{"formula": "SrO", "sg": "P6_3/mmc", "case": "-2% biaxial strain in the (11-20) plane", "xc": "PBEsol", "calculated band gap [eV]": 2.87, "experiment": "unstrained SrO (Fm-3m): band gap = 5.7 eV"}
{"formula": "V2MoSe6", "sg": "P-6m2", "xc": "LDA", "calculated band gap [eV]": 0.00}
{"formula": "Ba2GaFe3O8", "sg": "P3", "xc": "revTPSS", "remark": "not the ground state; doubtful: the run may have ended in a false, metastable or unconverged electronic or spin state", "net magnetization [μB per atom]": 0.79}
{"formula": "Pd2Cu2Sn", "sg": "C2/m", "case": "+2% biaxial strain in the (001) plane", "xc": "WC+SOC", "near-Fermi-level density of states (DOS, window half-width ≈ 0.2 eV) [states/eV per atom]": 0.404}
{"formula": "Mg3CoO6", "sg": "R-3", "xc": "r2SCAN", "spin polarization ratio near the Fermi energy [%]": -94.80, "largest on-site spin moment [Bohr magnetons]": 1.599}
{"formula": "BaSrTi2O6", "sg": "P4mm", "case": "+0.8% biaxial strain in the (001) plane", "xc": "PBEsol", "remark": "without LO-TO splitting", "highest phonon wavenumber at q = 0 (without LO–TO splitting) [cm⁻¹]": 747}
{"formula": "Sr3RuFe2O9", "sg": "P-3m1", "xc": "PBEsol", "near-Fermi-level density of states (DOS, window half-width ≈ 0.4 eV) [states/eV per atom]": 0.416, "spin polarization ratio near the Fermi energy [%]": 24.02, "largest on-site spin moment [Bohr magnetons]": 2.934}
{"formula": "Sn3Se5Te", "sg": "R3", "xc": "N12", "remark": "doubtful: it includes the strain energy of another functional's geometry", "formation energy [eV per atom]": -0.29}
{"formula": "Mn2Ga3", "sg": "P-3m1", "case": "-3.6% biaxial strain in the (0001) plane", "xc": "PBEsol", "ε_⊥ (normal to the (0001) plane) [%]": 1.418}
{"formula": "VCr2MgB4", "sg": "Pmmm", "xc": "SevenNet-l3i5 (machine-learned potential)", "bulk elastic modulus [GPa]": 154}
{"formula": "Heusler-type Mn3Si", "case": "-0.5% biaxial strain in the (001) plane", "xc": "PBEsol", "remark": "doubtful", "net magnetization [μB per atom]": 0.27}
{"formula": "SrFeRuO6", "sg": "P-31m", "xc": "r2SCAN", "calculated density [g cm⁻³]": 4.787, "average nearest-neighbour interatomic distance [Å]": 1.958, "a-axis length [Å]": 5.086, "lattice parameter c [Å]": 10.55}
{"formula": "Ba2BiSb3Se8", "sg": "Cm", "xc": "PBEsol+D3", "calculated lowest direct bandgap [eV]": 0.507}
{"formula": "ZrTi2Pd5", "sg": "I4/mmm", "xc": "r2SCAN", "formation energy [eV per atom]": -0.66}
{"formula": "TiMo2Si3Ge3", "sg": "C2", "case": "-1.2% uniaxial strain along [010]", "xc": "r2SCAN", "maximum first-shell bond length around silicon [Å]": 2.817, "mean transverse strain ε_trans [%]": 0.193}
{"formula": "NiGeF4", "sg": "C2/c", "xc": "PBEsol", "formation energy [eV per atom]": -1.76}
{"formula": "Ti4FeAu3", "sg": "P4/mmm", "case": "+1.5% biaxial strain in the (110) plane", "xc": "PBEsol", "near-Fermi-level density of states (DOS, window half-width ≈ 0.2 eV) [states/eV per atom]": 1.130, "energy relative to the unstrained structure [meV per atom]": 3.633, "mean in-plane stress (negative in compression) [GPa]": 2.612}
{"formula": "Hf2AlC MAX phase", "sg": "P63/mmc", "xc": "PET-MAD-S 1.6 (machine-learned potential)", "G_VRH [GPa]": 112.9, "Young's modulus E in the Hill approximation [GPa]": 263.9, "C11 [GPa]": 291.4, "C12 [GPa]": 49.65, "C13 [GPa]": 65.90, "C33 [GPa]": 250.2}
{"formula": "AlGaPbBr6", "sg": "R3", "case": "+0.5% uniaxial strain along [11-20]", "xc": "rev-vdW-DF2", "hole effective mass m_h* harmonically averaged over directions [mₑ]": 1.218, "energy relative to the unstrained structure [meV per atom]": 0.009, "σ_uniaxial (tensile > 0) [GPa]": 0.073}
{"formula": "In4GaPAs4", "sg": "Imm2", "xc": "vdW-DF2", "volume per atom [Å³ per atom]": 30.3}
{"formula": "NiW3", "sg": "Fm-3m", "xc": "PBEsol", "bulk elastic modulus [GPa]": 289}
{"formula": "Mn3PtN", "sg": "P-4m2", "xc": "MACE-MPA-0 (machine-learned potential)", "remark": "doubtful", "volume per atom [Å³ per atom]": 11.9, "experiment": "Mn3PtN (Pm-3m): volume = 12.53 Å³/atom (diffraction)"}
{"formula": "β-Cu2As2O7", "case": "-0.8% uniaxial strain along [001]", "xc": "PBEsol", "near-Fermi-level density of states (DOS, window half-width ≈ 0.4 eV) [states/eV per atom]": 0.242, "spin polarization ratio near the Fermi energy [%]": 0.77, "largest on-site spin moment [Bohr magnetons]": 0.554, "energy relative to the unstrained structure [meV per atom]": 0.214, "σ_uniaxial (tensile > 0) [GPa]": -0.513}
{"formula": "Mg3P2", "sg": "C2/m", "xc": "HSE06", "volume per atom [Å³ per atom]": 19.9, "experiment": "Mg3P2 (Pn-3m): volume = 20.75 Å³/atom (diffraction)"}
{"formula": "Ti2Zr2S7Se", "sg": "P3m1", "xc": "PET-OMat-S+D3(BJ) (machine-learned potential)", "C44 [GPa]": 16.32, "Poisson's ratio (Voigt–Reuss–Hill average)": 0.221}
{"formula": "GeSiO4", "sg": "Fdd2", "case": "+1.5% uniaxial strain along [001]", "xc": "vdW-DF-cx", "effective mass of electrons [mₑ]": 0.56}
{"formula": "CrMn2Pd", "sg": "Fm-3m", "xc": "PBEsol", "remark": "doubtful: the cell is unstable against strain in DFT", "C11 [GPa]": 74.07, "C12 [GPa]": 130.9, "C44 [GPa]": 82.31}
{"formula": "Ca2HgO2Br2", "sg": "C2/m", "xc": "PBEsol", "formation energy [eV per atom]": -2.02}
{"formula": "In2PbZrO6", "sg": "R3", "xc": "mTASK", "onset energy of strong light absorption (abs. coeff. 10/μm) [eV]": 4.352, "reflectance at 589 nm [%]": 12.05, "index of refraction at 589 nm": 2.063, "optical extinction coefficient at a wavelength of 589 nm": 0.000, "index of refraction at 193 nm": 2.432, "optical extinction coefficient at a wavelength of 193 nm": 0.996}
{"formula": "Pd5Cu4", "sg": "I4/mmm", "case": "+2% biaxial strain in the (100) plane, other dimensions held", "xc": "r²SCAN+SOC", "calculated band gap [eV]": 0.00}
{"formula": "Zr2GeSiO8", "sg": "I-4", "xc": "PBEsol", "remark": "doubtful", "hole effective mass m_h* harmonically averaged over directions [mₑ]": 1.490}
{"formula": "Sc3HfCo4", "sg": "Pmmm", "case": "+0.75% biaxial strain in the (001) plane", "xc": "r2SCAN", "near-Fermi-level density of states (DOS, window half-width ≈ 0.2 eV) [states/eV per atom]": 0.344, "spin polarization ratio near the Fermi energy [%]": 41.26, "largest on-site spin moment [Bohr magnetons]": 1.057}